Calculated properties

When hexagonal AlB7P8 (space group #187) (at 6 GPa) is calculated with PBE+D3(BJ), the lattice parameter a is 6.523 Å, the unit cell dimension c is 6.131 Å, the crystallographic density D_x is 2.576 g cm⁻³, the average nearest-neighbor distance is 1.862 Å, the shortest B–X distance (X in the first shell) is 1.798 Å and the distance from boron to the furthest atom in its first coordination sphere is 1.885 Å.

We ran rVV10 on rhombohedral SnGe4SeTe4 (space group #160) (+2.4% biaxial strain in the (0001) plane, other dimensions held) and found that its strain energy per atom is 10.23 meV atom⁻¹ and its average in-plane stress (σ_xx + σ_yy)/2 (tensile > 0) is 2.195 GPa.

When GeInSbSe4 (space group I-4m2) is calculated with PET-OMat-S (machine-learned potential) (remark: without LO-TO splitting), the top zone-centre optical mode is 183 cm-1.

When Re2SeTe3 (space group P3m1) is calculated with DFT (PBEsol) (remark: doubtful: it includes the strain energy of another functional's geometry), the E_f is 0.18 eV/atom.

When hexagonal Sc2In (space group #194) (-1.2% biaxial strain in the (10-10) plane) is calculated with DFT (PBEsol), the electronic DOS in a window of about ±0.2 eV centered on the Fermi energy is 1.391 states/eV per atom, the strain energy per atom is 2.725 meV atom⁻¹ and the average in-plane stress (σ_xx + σ_yy)/2 (tensile > 0) is -1.674 GPa.

When trigonal Hg2ZnS2Se (space group #156) is calculated with DFT (PBE) (remark: doubtful), the single-crystal elastic constant C44 is 16.63 GPa, the Hill-averaged Poisson ratio is 0.352, the speed of sound (longitudinal, polycrystalline) is 3.345 km/s, the v_t (polycrystal) is 1.598 km/s and the Debye temperature from elastic constants is 181.1 K.

When rhombohedral Eu3Mo2O9 (space group #167) is calculated with PBE+U, the total magnetic moment per atom is 1.50 μ_B/atom.

When rhombohedral AlIn3AsSb3 (space group #160) is calculated with PET-OMat-S+D3(BJ) (machine-learned potential), the E_f is -0.07 eV/atom.

Measurements on RbCl (Fm-3m) find a volume of 35.63 Å³/atom (diffraction). When rock-salt RbCl is calculated with MS2, the V/N is 36.4 Å³/atom.

When tetragonal Ca2ScVO6 (space group #87) (+2% biaxial strain in the (001) plane) is calculated with r2SCAN+rVV10, the strain energy per atom is 8.189 meV atom⁻¹ and the average in-plane stress (σ_xx + σ_yy)/2 (tensile > 0) is 5.609 GPa.

When orthorhombic HfNiSi4 (space group #38) (at 4 GPa) is calculated with MS2, the V/N is 13.7 Å³/atom.

When rhombohedral Li2TaNbO6 (space group #148) is calculated with DFT (PBEsol) (remark: doubtful), the harmonic average of the effective mass of holes over crystal directions is 1.676 m_e.

We ran DFT (PBEsol) on cubic NaLaZr2O6 (space group #225) and found that its E_f is -3.11 eV/atom.

Measurements on unstrained MnS (Fm-3m) find a bulk modulus of 72 GPa. We ran DFT (PBEsol) on MnS (space group P63/mmc) (on the lattice of MnSe) and found that its bulk modulus is 42 GPa.

We ran MACE-MPA-0+D3(BJ) (machine-learned potential) on rhombohedral InGa4P3As2 (space group #160) (+2% biaxial strain in the (10-10) plane) and found that its V/N is 22.9 Å³/atom.

In experiments on Si (Fd-3m), the highest zone-centre phonon is 520 cm⁻¹ (diamond cubic, single crystal, micro-Raman). When diamond cubic Si (space group Fd-3m) is calculated with GFN1-xTB (tight binding) (remark: without LO-TO splitting), the top zone-centre optical mode is 440 cm-1.